Simulation summary

NiPbO3 (R-3) was studied in HSE06 (remark: doubtful: it relaxed to a cell whose proportions differ from the given one's by over 8%), where its computed band gap equals 2.11 eV.

Within r2SCAN, YCoAl2 (Cmcm) (on the lattice of YCoIn2) is found to have a computed band gap of 0.00 eV.

Within vdW-DF-cx, Ir2RhP3I5Cl (Cm) (remark: doubtful: the gap is so narrow that the bands may be crossed or inverted) is found to have a computed band gap of 0.07 eV.

Hg5S4Te (I-4) was studied in BLYP+D3(BJ), where its computed band gap equals 0.00 eV.

Within HISS, Al4N2AsSb (Pmm2) is found to have a computed band gap of 0.00 eV.

Within HSE06, CdMgZnTe3 (Cm) is found to have a computed band gap of 2.31 eV.

MgZn3Se2Te2 (P3m1) (-1.2% isotropic strain within the (0001) plane) was studied in PBEsol0, where its computed band gap equals 2.20 eV.

CdZn2S2Se (I-4m2) was studied in mBJ, where its computed band gap equals 2.78 eV.

Ba2GaO3Cl (P4/nmm) was studied in r2SCAN, where its computed band gap equals 2.36 eV.

ZnAl2O4 spinel (Fd-3m) (-0.75% uniaxial strain along [110]) was studied in LDA, where its computed band gap equals 4.21 eV.

Within LDA, HfTaCu (P4/mmm) is found to have a computed band gap of 0.00 eV.

Sr4S3Se (Pm-3m) was studied in HSE06, where its computed band gap equals 3.34 eV.

TiCd2Sn (P4/mmm) (at the lattice parameters of TiAu2Sn) was studied in r2SCAN, where its computed band gap equals 0.00 eV.

Within evGW@r2SCAN, B3N2P (C222) is found to have a computed band gap of 2.82 eV.

Ag2HgGeTe3S (Cm) was studied in GW (G0W0@r2SCAN), where its computed band gap equals 0.65 eV.

Within HSE06, Ta2Se3 (P21/m) (-3% biaxial strain in the (010) plane) is found to have a computed band gap of 0.00 eV.

L12 TiCo3 (Pm-3m) (-3.6% biaxial strain in the (111) plane) was studied in r2SCAN+SOC (remark: doubtful), where its computed band gap equals 0.00 eV.

Within HSE06, CuAuCdGeTe4 (I-4) (on the lattice of CuAuCdSiTe4) is found to have a computed band gap of 0.41 eV.

Within LDA, silver monoxide (AgO) (P4_2/mmc) is found to have a computed band gap of 0.00 eV. In the lab, AgO (P21/c) shows a band gap of 1.0 eV (lower end of a quoted experimental range).

CaSiSeO6 (P312) (at the lattice parameters of CaGeSeO6) was studied in HSE06, where its computed band gap equals 4.72 eV.

Cr3CoSn2 (P4mm) was studied in PBEsol, where its computed band gap equals 0.00 eV.

Cs2AuBr (R3m) was studied in PBEsol, where its computed band gap equals 2.83 eV.

Within WC, ScPtBi (F-43m) is found to have a computed band gap of 0.00 eV.

BaCuO2 (Cmmm) was studied in HSE12, where its computed band gap equals 0.00 eV.

Within HISS, Ba4Pt (P2/m) is found to have a computed band gap of 0.00 eV.

Within HSE06, Cs2AgTaSe4 (Fddd) (+2% [010] uniaxial strain, lateral dimensions fixed) is found to have a computed band gap of 2.98 eV.

Within r2SCAN+D4, Ba2HgO2Br2 (C2/m) (uniaxially strained by +2.4% along [001]) is found to have a computed band gap of 3.94 eV.

SrSbAs2 (C2/m) was studied in vdW-DF2 (remark: doubtful: the gap is so narrow that the bands may be crossed or inverted), where its computed band gap equals 0.06 eV.

Ag2Sn (Cmcm) was studied in r2SCAN+SOC, where its computed band gap equals 0.00 eV.

Within r2SCAN, W3TaRh2 (Fmm2) is found to have a computed band gap of 0.00 eV.

Zr2AuAg (P4/mmm) (at the lattice parameters of Zr2AuZn) was studied in r2SCAN, where its computed band gap equals 0.00 eV.

Within rVV10, WMo2STe3Se2 (Cm) (+3% biaxial strain parallel to (001), zero out-of-plane strain) is found to have a computed band gap of 0.50 eV.